Calculated properties

| compound | symmetry | case | theory | remark | result | expt. |
|---|---|---|---|---|---|---|
| NaNbOCl4 | C2 | - | rVV10 | - | density 2.830 g/cm³; mean distance to the nearest neighbour 2.307 Å; lattice constant a 12.48 Å; lattice constant b 3.961 Å; lattice constant c 6.873 Å; β of the conventional cell 109.0 ° | - |
| MnPt2 | Immm, no. 71 | - | PET-OMat-S (machine-learned potential) | not the ground state | lowest optical phonon at the zone centre (negative if imaginary) 90.89 cm⁻¹ | - |
| Rb2KIrCl6 | I4/m, no. 87 | - | r2SCAN meta-GGA | doubtful | hole mass (harmonic mean over directions) 5.455 m_e | - |
| W4Nb3Mo | Cm, no. 8 | (001) biaxial strain, ε = -0.75% | HSE06 hybrid DFT | - | density of states within about 0.2 eV of the Fermi level 0.424 states/eV per atom; energy relative to the unstrained cell 1.816 meV/atom; mean in-plane stress, positive in tension -2.570 GPa | - |
| MnBeZn2O4 | I-42m, no. 121 | -2.4% axial strain along [110] at fixed cross-section | HSE06 hybrid DFT | - | net magnetic moment 0.6 μB per atom | - |
| lutetium monotelluride | P-6m2, no. 187 | - | r2SCAN meta-GGA | - | density of states within about 0.2 eV of the Fermi level 0.985 states/eV per atom; mean Fermi velocity 3.825 10⁵ m/s; shear modulus (Hill average) 42.62 GPa; Young's modulus (Hill average) 105.7 GPa; elastic constant C11 102.0 GPa; elastic constant C12 41.30 GPa | - |
| MgZrGa6 | P4/mmm, no. 123 | - | AM05 | - | density of states within about 0.2 eV of the Fermi level 0.358 states/eV per atom | - |
| La2TaNbS8 | C2, no. 5 | - | DFT (PBEsol) | - | shear modulus (Hill average) 28.38 GPa; Young's modulus (Hill average) 75.44 GPa; highest zone-centre vibration of the computed cell 417.5 cm⁻¹; Poisson's ratio (Hill average) 0.329; longitudinal speed of sound in a polycrystal 4.751 km/s; transverse speed of sound in a polycrystal 2.397 km/s | - |
| SiGe4C | P3m1 | +2.25% uniaxial strain along [1-100], other dimensions held | GFN1-xTB (tight binding) | - | lowest optical phonon at the zone centre (negative if imaginary) 48.11 cm⁻¹ | - |
| germanium(IV) sulfide | I-42d, no. 122 | (110) biaxial strain, ε = +2.4% | DFT (PBEsol) | without LO-TO splitting | highest zone-center phonon frequency 390 cm⁻¹ | - |
| NbCoGe | P4/nmm, no. 129 | - | MACE-MPA-0 (machine-learned potential) | - | shear modulus (Hill average) 57.35 GPa; Young's modulus (Hill average) 156.1 GPa; elastic constant C11 243.2 GPa; elastic constant C12 119.8 GPa; elastic constant C13 179.9 GPa; elastic constant C33 278.4 GPa | - |
| Zn3SSeTe | Cm, no. 8 | - | r2SCAN meta-GGA | - | volume 23 Å³ per atom | - |
| Co3PdNi8 | C2/m, no. 12 | - | HSE06 hybrid DFT | doubtful: the cell isn't fully relaxed | calculated band gap 0.0 eV | - |
| monoclinic CaGe2O5 | - | - | rigid-ion Morse (force field) | - | volume 12 Å³ per atom | CaGe2O5 (P1): volume = 11.28 Å³/atom (diffraction) |
| CdHg3Te4 | R3m | at 0.5 GPa | DFT (PBEsol) | without LO-TO splitting | highest zone-center phonon frequency 150 cm⁻¹ | - |
| zinc tin phosphide | P-4m2, no. 115 | - | HSE06 hybrid DFT | - | calculated smallest direct gap 1.407 eV | ZnSnP2 (chalcopyrite, I-42d): band gap = 1.45 eV (300 K, direct, undoped) |
| barium peroxide | Cmcm, no. 63 | - | WC | - | calculated smallest direct gap 2.914 eV | - |
| CdZnSnSe4 | I-4, no. 82 | +2% (001) biaxial strain, out-of-plane dimension fixed | DFT (PBEsol) | - | lowest optical phonon at the zone centre (negative if imaginary) 57.17 cm⁻¹ | - |
| SiC | Cm | at 3 GPa | r2SCAN meta-GGA | - | density 3.209 g/cm³; mean distance to the nearest neighbour 1.741 Å; mean distance from the C site to its 4 nearest neighbours 1.760 Å | SiC (phase not stated) at ambient pressure: density = 3.2 g/cm³ (fibre) |
| LiBa2AgP2 | P-6m2 | - | OFR2 | - | volume 25 Å³ per atom | - |
| Hg2Zn2Se3Te | Cm, no. 8 | in the Cd2Zn2Se3Te lattice | PET-OMAD-S (machine-learned potential) | - | lowest optical phonon at the zone centre (negative if imaginary) 18.56 cm⁻¹ | - |
| Sc2AlN3 | I4/mmm, no. 139 | +0.75% [001] uniaxial strain | HSE06 hybrid DFT | without LO-TO splitting | highest zone-center phonon frequency 737 cm⁻¹ | - |
| HfTaCu | I4mm, no. 107 | - | PBEsol+SOC | - | calculated band gap 0.0 eV | - |
| CdZn4Se4Te | R3m, no. 160 | (11-20) biaxial strain, ε = +0.8% | HSE06 hybrid DFT | - | volume 26 Å³ per atom | - |
| Ti3Ge | Pm-3m | - | DFT (PBEsol) | - | volume 16 Å³ per atom | - |
| Hf2InN | R3m | - | LAK | doubtful: it includes the strain energy of another functional's geometry | formation energy -1.0 eV per atom | - |
| barium pyrovanadate | C2/m, no. 12 | - | LAK | - | calculated smallest direct gap 3.893 eV | Ba2V2O7 (P-1): band gap = 3.09 eV (powder, UV-visible absorption edge) |
| 1T-Sc2CCl2 | P-3m1 | - | HSE06+D3(BJ) | - | formation energy -1.9 eV per atom | - |
| Mg4TeS2Se | Pmm2 | - | LAK | - | volume 26 Å³ per atom | - |
| Al3GaN2As2 | Cmm2, no. 35 | - | N12 | - | density of states within about 0.4 eV of the Fermi level 0.186 states/eV per atom | - |
| SnSb2O6 | C2/c, no. 15 | - | DFT (PBEsol) | doubtful: differences from other cells or methods may come from unequal k-meshes, smearings or other settings; without LO-TO splitting | highest zone-center phonon frequency 767 cm⁻¹ | - |
| AgCuCdSnSeS3 | P1 | +1.5% biaxial strain in the (010) plane | HISS | - | volume 24 Å³ per atom | - |